Formula; Symmetry; System; Functional; Remark; Result; observed
(110)-oriented LiPd2Sn surface; Fm-3m; 6.7 Å film; r2SCAN; doubtful: it includes the strain energy of another functional's geometry; surface energy 0.98 J/m^2; -
MgPbSSe; R3m; (11-20) surface, 8.1 Å film; PBE; -; "average nearest-neighbor distance 2.556 Å; separation of the film's two opposite outermost atomic planes 6.931 Å; closest atom–atom distance 2.427 Å"; -
(110)-oriented LiPd2Sb surface; Fm-3m; 4.5 Å film; WC; -; average DOS within approximately ±0.2 eV of the Fermi level 0.485 states/eV per atom; -
(001)-oriented AlO4P surface; P21; 9.0 Å film; r2SCAN; -; electron affinity (EA) 3.89 eV; -
(111)-oriented Cl6Rb2Sb surface; Fm-3m; 17.5 Å film; PBE; -; workfunction 5.18 eV; -
(100)-oriented GeO4Si surface; Cmmm; 6.1 Å film; PBE+D3; -; E_vac − E_VBM 8.07 eV; -
(010)-oriented Cu2S3Sn surface; Cc; 17.2 Å film; r²SCAN+rVV10; -; E_vac − E_VBM 5.10 eV; Cu2S3Sn (Cc): ionisation energy 5.18 eV (powder, photoemission yield spectroscopy)
Ge7C; P3m1; In substituting for Ge (site 5 of 7), 1 in 28; GFN1-xTB (tight binding); doubtful: the cells may differ in a second way, such as a distortion that only some of them made, so their differences needn't come from the stated change; average DOS within approximately ±0.4 eV of the Fermi level 0.253 states/eV per atom; -
Hf3O8Ti; C222; neutral vacancy on the Hf sublattice (site 2 of 2), 36-atom cell; optB86b-vdW; doubtful: the moment doesn't fit the electron count, so bands are partly filled on this k-mesh; "total magnetic moment per cell 1.357 Bohr magnetons; maximum spin magnetic moment on a single atom 0.554 Bohr magnetons"; -
(001)-oriented rock-salt SbY surface; Fm-3m; 9.3 Å film; PET-OMAD-S (machine-learned potential); -; surface energy 0.63 J/m^2; -
skutterudite EuOs4Sb12; -; neutral Os antisite on the Sb site, 34-atom cell, from the pure elements; MACE-MPA-0 (machine-learned potential); -; formation energy 2.53 eV; -
(110)-oriented GeSn surface; F-43m; 8.6 Å film, hydrogen-capped; PBE+D3(BJ); -; electron affinity (EA) 3.74 eV; -
NiSb2; -; (100)-cut slab, about 10 Å thick, with P for the outermost Sb; PBE; -; "average nearest-neighbor distance 2.390 Å; height difference Δz between the highest and lowest atoms 9.028 Å; distance from a substituent to the closest unsubstituted atom of the slab 2.125 Å"; -
Al3AsGaSb3; Amm2; -; optB88-vdW; doubtful: it includes the strain energy of another functional's geometry; mixing energy relative to GaAl3As4 and GaAl3Sb4 in the Amm2 structure 34.03 meV atom⁻¹; -
(110)-oriented HfO4Si surface; F-43m; 11.7 Å film; PBE0@PBE; -; theoretical min. direct gap 3.409 eV; -
CN3Nb2Ti2; I4/mmm; W replacing Nb, 1 in 8; PET-MAD-S 1.6 (machine-learned potential); -; ΔE_sub 2.27 eV; -
Al2CTe; R3m; -; HSE06; -; theoretical energy gap 0.47 eV; -
CaF2-type NiSi2; -; neutral Si self-interstitial, 24-atom cell, Ni-rich; WC; doubtful: it includes the strain energy of another functional's geometry; formation energy 4.82 eV; -
(001)-oriented ε-FeSi-type NiSi surface; -; 8.9 Å film; r2SCAN; doubtful: it includes the strain energy of another functional's geometry; surface energy 0.92 J/m^2; -
YInZn2Si2N6; P1; -; r²SCAN+rVV10; doubtful: it includes the strain energy of another functional's geometry; mixing energy relative to YZnSiN3 and InZnSiN3 in the Cc structure 3.286 meV atom⁻¹; -
(010)-oriented GeNiPtSi surface; P21/m; 3.5 Å film; r²SCAN+rVV10; doubtful; average DOS within approximately ±0.2 eV of the Fermi level 0.325 states/eV per atom; -
O4Pd3Sr; Pm-3n; -; r2SCAN; -; lattice parameter a 5.852 Å; a = 5.826 Å (cubic NaPt3O4 type, powder, diffraction)
TiSiC2; Cm; As substituting for C (site 3 of 10), 1 in 20; PBE; -; "total magnetic moment per cell 0.916 Bohr magnetons; maximum spin magnetic moment on a single atom 0.094 Bohr magnetons"; -
(010)-oriented monoclinic MgO4W surface; -; 5.8 Å film; PBE; -; "average nearest-neighbor distance 1.852 Å; separation of the film's two opposite outermost atomic planes 4.408 Å; closest atom–atom distance 1.787 Å"; -
(100)-oriented MnP-type AsCr surface; -; 5.6 Å film; PBEsol; doubtful: the cells may differ in a second way, such as a distortion that only some of them made, so their differences needn't come from the stated change; workfunction 5.02 eV; -
(10-10)-oriented NZr surface; P63/mmc; 11.0 Å film; PET-OMat-S (machine-learned potential); -; surface energy 1.53 J/m^2; -
(010)-oriented Ge2TiZr surface; Amm2; 7.7 Å film; PBE; -; average DOS within approximately ±0.2 eV of the Fermi level 0.792 states/eV per atom; -
C6Si5Sn; P3m1; neutral Si antisite on the C site (site 5 of 6), 36-atom cell, from the pure elements; PET-OMat-S (machine-learned potential); -; formation energy 2.18 eV; -
(010)-oriented BaN2 surface; C2/c; 6.5 Å film; PBE; doubtful: it includes the strain energy of another functional's geometry; surface energy 0.54 J/m^2; -
MoW3; I4/mmm; Nb substituting for Mo, under +1% of biaxial strain in the (001) plane, 12.5% Nb; PBEsol; -; average DOS within approximately ±0.4 eV of the Fermi level 0.489 states/eV per atom; -
(100)-oriented Ge2Si3Sn surface; Imm2; 8.0 Å film, hydrogen-capped; PBE; -; electron affinity (EA) 3.55 eV; -
BiSbSe3; R3m; -; r²SCAN+D3(BJ); doubtful: it includes the strain energy of another functional's geometry; E_form -0.35 eV atom⁻¹; -